Simulation summary

1. GdAu2Si2 (space group I4/mmm): PET-OMat-S (machine-learned potential) volume per atom 19.0 Å3/atom; vs measured: volume = 18.30 Å³/atom (diffraction)
2. ordered Ba0.25Sr0.75O (space group Pm-3m), -2% (001) biaxial strain: HSE06 hybrid DFT volume per atom 17.7 Å3/atom
3. B2PN (space group R3m): DFT-LDA volume per atom 8.5 Å3/atom
4. In2GaP3 (space group R3): HSE06 hybrid DFT volume per atom 23.8 Å3/atom
5. Au3AgZn4 (space group R-3m): r2SCAN meta-GGA volume per atom 15.6 Å3/atom
6. Si5C (space group P3m1), -1.6% (0001) biaxial strain: r2SCAN meta-GGA volume per atom 16.4 Å3/atom
7. Sr3Al2O6 (space group I4/mmm), -0.8% (001) biaxial strain: DFT (PBEsol) volume per atom 12.7 Å3/atom
8. KSrTlCl6 (space group P312): MACE-MPA-0 (machine-learned potential) volume per atom 34.0 Å3/atom